Simulation summary

Q: What does r²SCAN give for Hf2ZrNbN4 (space group R-3m)?
A: The volume is 11.5 Å³ per atom.

Q: What does PET-OMat-S (machine-learned potential) give for K₃Ag₂AuAs₂ (space group C2/m, No. 12)?
A: The volume is 28.9 Å³ per atom.

Q: What does HSE06 give for BaPdS₆ (space group P1̄, No. 2)?
A: The volume is 30.1 Å³ per atom.

Q: What does rigid-ion Morse (force field) give for Er2Si2O7 (space group C2/m)?
A: The volume is 13.0 Å³ per atom.
Experimentally, Er2Si2O7 (P21/c) has a volume of 12.69 Å³/atom (diffraction).

Task: estimate the PET-OMat-S (machine-learned potential) result for ordered YCdAl₀.₂₅Ga₀.₇₅ (space group Imm2, No. 44).
Answer: volume 22.8 Å³ per atom

Task: estimate the PBEsol result for MgNiIn (space group Pnma, No. 62).
Answer: volume 18.4 Å³ per atom

Q: What does r2SCAN+D3(BJ) give for ordered W₀.₆Mo₀.₄S₁.₄Se₀.₆ (space group Cm, No. 8)?
A: The volume is 18.7 Å³ per atom.

Task: estimate the PBEsol result for FeW₃B₄ (space group Pc, No. 7).
Answer: volume 9.8 Å³ per atom

Task: estimate the r2SCAN+rVV10 result for half-Heusler TiNiGe (space group F-43m).
Answer: volume 14.7 Å³ per atom

Task: estimate the PET-OMat-S (machine-learned potential) result for ordered InP₀.₂₅As₀.₂₅Sb₀.₅ (space group Amm2, No. 38).
Answer: volume 32.2 Å³ per atom

Task: estimate the PBEsol result for Ni₆Zn₂C (space group Fm3̄m, No. 225).
Answer: volume 10.4 Å³ per atom

Q: What does MACE-MPA-0 (machine-learned potential) give for CaCoF4 (space group I41/a)?
A: The volume is 13.4 Å³ per atom.

Q: What does PBEsol give for beta-LiSn (space group I41/amd)?
A: The volume is 20.5 Å³ per atom.
In the lab, LiSn (P2/m) shows a volume of 20.53 Å³/atom (diffraction).

Task: estimate the r²SCAN result for ordered NaInAs₀.₇₅P₀.₂₅ (space group P1, No. 1).
Answer: volume 26.5 Å³ per atom

Task: estimate the SevenNet-l3i5 (machine-learned potential) result for U2SbN2 (space group I4/mmm).
Answer: volume 18.5 Å³ per atom
Experiment gives it a volume of 18.70 Å³/atom (diffraction).

Q: What does PET-OMat-S (machine-learned potential) give for MnFeRhSi (space group F4̄3m, No. 216)?
A: The volume is 12.1 Å³ per atom.

Task: estimate the HSE06 result for Pt₃Si (space group I4/mcm, No. 140).
Answer: volume 14.6 Å³ per atom

Task: estimate the HSEsol result for VZn₃Ga₃ (space group R3̄m, No. 166).
Answer: volume 15.3 Å³ per atom

Task: estimate the PBEsol result for ZrTaNb (space group Cm, No. 8).
Answer: volume 18.9 Å³ per atom

Task: estimate the HSEsol result for LaPd (space group P2₁/m, No. 11).
Answer: volume 24.9 Å³ per atom

Task: estimate the PBEsol result for NbVMoSi (space group Ama2, No. 40).
Answer: volume 14.4 Å³ per atom

Q: What does r²SCAN give for SrMn₂Ge₂ (space group Fmmm, No. 69)?
A: The volume is 20.9 Å³ per atom.

Task: estimate the PBEsol result for LaPtAuGa₂ (space group P4/nmm, No. 129).
Answer: volume 19.7 Å³ per atom

Q: What does LDA give for Na2CdBrCl3 (space group Amm2)?
A: The volume is 23.6 Å³ per atom.